First-principles data

1. Co2PtNi3 in #156: PBEsol+SOC magnetic moment 0.94 μB per atom
2. ZrFeCo4 in F-43m: DFT (LDA) density of states within about 0.2 eV of the Fermi level 1.244 states/eV per atom, spin polarisation near the Fermi level -55.23 %, largest spin moment on one atom 2.679 μB
3. Sn4Zn3PbSe2Te6 in #6: DFT-PBEsol density 6.460 g/cm³, mean distance to the nearest neighbour 2.790 Å, lattice constant a 7.539 Å, lattice constant b 4.214 Å, lattice constant c 14.68 Å, β of the conventional cell 96.86 °
4. Tl6WO12 in R-3: DFT (LDA) calculated band gap 0.21 eV
5. La2CoIr3B4C2 in #132: DFT-r2SCAN volume 12.8 Å³ per atom
6. CrCo2Ge in #123, P = 6 GPa: MS-B86bl density of states within about 0.2 eV of the Fermi level 0.337 states/eV per atom, mean Fermi velocity 3.329 10⁵ m/s, spin polarisation near the Fermi level 95.15 %, largest spin moment on one atom 2.150 μB
7. kesterite-type CZTSe: DFT-HSE06 calculated smallest direct gap 0.804 eV; vs lab value: band gap 0.98 eV (powder, diffuse reflectance)
8. In2Al3AsSb4 in R3m: DFT-PBEsol formation energy -0.12 eV per atom
9. C10Br22 in #2: r²SCAN+D3(BJ) (remark: doubtful: the cells may differ in a second way, such as a distortion that only some of them made, so their differences needn't come from the stated change) formation energy 0.16 eV per atom
10. Nb2AsP in #8, uniaxial strain ∥ [001]: +3%, transverse dimensions constant: LAK density of states within about 0.4 eV of the Fermi level 0.251 states/eV per atom
11. Ba4Sn2As5 in P2/m: DFT-PBEsol formation energy -0.74 eV per atom
12. Fe4IrCuGe2 in P-4m2: MACE-MPA-0 (machine-learned potential) elastic constant C44 71.40 GPa, Poisson's ratio (Hill average) 0.370, longitudinal speed of sound in a polycrystal 4.576 km/s, transverse speed of sound in a polycrystal 2.079 km/s, elastic Debye temperature 299.0 K
13. pyrochlore lanthanum stannate: PBE0 calculated band gap 5.19 eV; vs lab value: optical gap 3.93 eV (cubic, hydrothermal powder, 13 nm crystallites, from absorption edge, UV-vis diffuse reflectance)
14. Mg2SnHg2S5 in #160, P = 12 GPa: DFT-r2SCAN density of states within about 0.2 eV of the Fermi level 0.138 states/eV per atom
15. Zr4Nb5 in P-3m1: DFT-PBEsol (remark: without LO-TO splitting) highest zone-center phonon 206 cm⁻¹
16. CO2 in Cmce: RPA@r²SCAN energy relative to the Pbcn structure -7.72 meV/atom
17. Ba5Cd in #12: PET-OMat-S (machine-learned potential) bulk modulus 10 GPa
18. half-Heusler NbIrGe: DFT-PBEsol (remark: without LO-TO splitting) highest zone-center phonon 222 cm⁻¹
19. Nb2RuMo in #123: TASK density of states within about 0.2 eV of the Fermi level 0.400 states/eV per atom, mean Fermi velocity 4.408 10⁵ m/s
20. Li2CrBr4 in #12, +1.6% biaxial strain parallel to (010): DFT-HSE06 magnetic moment 0.00 μB per atom
21. Pd4LiAg2 in Immm: DFT-r2SCAN formation energy -0.15 eV per atom
22. monoclinic gadolinia: DFT-PBEsol volume 14.2 Å³ per atom; vs lab value: Gd2O3 (Ia-3): volume 15.70 Å³/atom (diffraction)
23. TiRuCN in R3m: SevenNet-0 (machine-learned potential) volume 10.4 Å³ per atom
24. NbPtS2Se2 in #6, P = 1 GPa: rev-vdW-DF2 density of states within about 0.2 eV of the Fermi level 0.502 states/eV per atom